DFT results

AM05 gives Sr$_4$V$_2$O$_{21}$Se$_6$ (space group Fdd2, no. 43) a cell volume per atom of 15.6 Å^3/atom. As measured, Sr4V2O21Se6 (Fdd2) has a volume of 14.90 Å³/atom (296 K, diffraction).

vdW-DF3-opt2 predicts that zircon-type ScPO4 (space group I41/amd) has a cell volume per atom of 10.5 Å^3/atom. When it is measured, the volume is 10.50 Å³/atom (diffraction).

r²SCAN+D3 predicts that sodium beta-alumina (Al$_{11}$NaO$_{17}$) has a cell volume per atom of 10.5 Å^3/atom. Measurements on it find a volume of 10.53 Å³/atom (diffraction).

revPBE gives Er (space group P63/mmc) a cell volume per atom of 31.9 Å^3/atom. Measurements on Er (P63/mmc) find a volume of 30.64 Å³/atom (diffraction).

LAK gives RbBO2 (space group R-3c) a cell volume per atom of 15.9 Å^3/atom. When it is measured, the volume is 16.12 Å³/atom (293 K, diffraction).

r²SCAN+rVV10 predicts that Cs$_2$In$_2$Te$_6$O$_{16}$ (space group P$\bar{1}$, no. 2) has a cell volume per atom of 17.8 Å^3/atom. When it is measured, the volume is 17.95 Å³/atom (298 K, diffraction).

DFT-r2SCAN gives MgBaF$_4$ (space group Cmc2$_1$, no. 36) a cell volume per atom of 14.5 Å^3/atom. Experiment gives MgBaF4 (Cmc21) a volume of 14.47 Å³/atom (150 K, diffraction).

BLYP predicts that MgS (space group F-43m) has a cell volume per atom of 23.7 Å^3/atom. Measurements on MgS (Fm-3m) find a volume of 17.61 Å³/atom (diffraction).

vdW-DF3-opt2 predicts that terbium iron garnet (Fe$_5$Tb$_3$O$_{12}$) has a cell volume per atom of 11.7 Å^3/atom. Experimentally, it has a volume of 12.02 Å³/atom (diffraction).

revPBE+D3 gives K$_2$O$_2$ (space group Cmce, no. 64) a cell volume per atom of 19.3 Å^3/atom. As measured, it has a volume of 19.10 Å³/atom (diffraction).

PBE+D3 gives half-Heusler BiPtLu a cell volume per atom of 23.9 Å^3/atom.

HSEsol predicts that Cs2SO4 (space group Pnma) has a cell volume per atom of 19.7 Å^3/atom. Experimentally, it has a volume of 20.00 Å³/atom (diffraction).

DFT (LDA) gives Be$_2$C (space group Fm$\bar{3}$m, no. 225) a cell volume per atom of 6.5 Å^3/atom. In the lab, it shows a volume of 6.77 Å³/atom (diffraction).

B3LYP predicts that β-Ga$_2$Se$_3$ has a cell volume per atom of 27.2 Å^3/atom. In the lab, Ga2Se3 (Cc) shows a volume of 24.56 Å³/atom (diffraction).

LAK predicts that IrGe (space group Pnma) has a cell volume per atom of 16.1 Å^3/atom. Measurements on IrGe (Pnma) find a volume of 15.37 Å³/atom (diffraction).

HSEsol gives InI (space group Cmcm, no. 63) a cell volume per atom of 35.3 Å^3/atom. In the lab, it shows a volume of 37.35 Å³/atom (diffraction).